Formula  Space group  System  Method  Remark  Result  experiment
rhombohedral double perovskite TaBiBa2O6  -  Ni dopant on a Bi site (Ni_Bi), 1 in 4  hybrid DFT (HSE06)  -  net spin moment of the cell 3 μB; largest spin moment on one atom 1.822 μB  -
TeSe2  R-3m  -  HISS  -  calculated smallest direct gap 0.746 eV  -
Mo6NbTi  Amm2  neutral Mo vacancy (V_Mo) (site 1 of 4), 32-atom cell  hybrid DFT (HSE06)  -  density of states within about 0.4 eV of the Fermi level 0.612 states/eV per atom  -
SnAg3Mg4  R-3m  (11-20) face, 11.8 Å film  MACE-MPA-0 (machine-learned potential)  -  surface energy 0.6 J/m2  -
InSbTe4  C2/m  -  DFT (LDA)  -  energy of formation -0.1 eV/atom  -
Zn5Au2Pd  C2/m  Pt dopant on a Pd site (Pt_Pd), 1 in 4  DFT-PBEsol  -  substitution energy -0.1 eV  -
Rh4YCaGe4  P4/mmm  -  hybrid DFT (HSE06)  -  density of states within about 0.4 eV of the Fermi level 0.297 states/eV per atom  -
Sr2SbSnP  P21/m  -  PET-OMat-S (machine-learned potential)  -  shear modulus (Hill average) 12.43 GPa; Young's modulus (Hill average) 32.77 GPa; Poisson's ratio (Hill average) 0.318; longitudinal speed of sound in a polycrystal 3.279 km/s; transverse speed of sound in a polycrystal 1.693 km/s; elastic Debye temperature 173.8 K  -
Y3TaO7  Cmcm  Sr substituting for Y (8-fold site), 1 in 12  r2SCAN+D3(BJ)-ATM  doubtful: the cell's symmetry or starting geometry may have kept it from a lower structure  net spin moment of the cell 0.339 μB; largest spin moment on one atom 0.158 μB  -
kesterite copper zinc germanium selenide  -  -  PET-MAD-S 1.6 (machine-learned potential)  -  elastic constant C44 37.94 GPa; highest zone-centre vibration of the computed cell 239.5 cm⁻¹; Poisson's ratio (Hill average) 0.309; longitudinal speed of sound in a polycrystal 4.220 km/s; transverse speed of sound in a polycrystal 2.218 km/s; elastic Debye temperature 264.1 K  Cu2ZnGeSe4 (I-42m): Debye temperature = 260 K (polycrystal, from elastic constants, from ultrasonic pulse-echo speeds of sound)
Ag2In2STe3  C2  O substituting for S, 1 in 4  DFT (r2SCAN)  -  substitution energy -0.4 eV  -
Mo8Ti  I4/mmm  (110) face, 13.3 Å film  vdW-DF3-opt1  -  work function 4.8 eV  -